titanium trisulfide (P2_1/m, #11); SevenNet-0+D3(BJ) (machine-learned potential); atomic volume 17.5 Å3/atom; vs measured: volume 18.12 Å³/atom (293 K, diffraction)
Sc2MgO4 (Imma, #74); DFT-r2SCAN; atomic volume 11.8 Å3/atom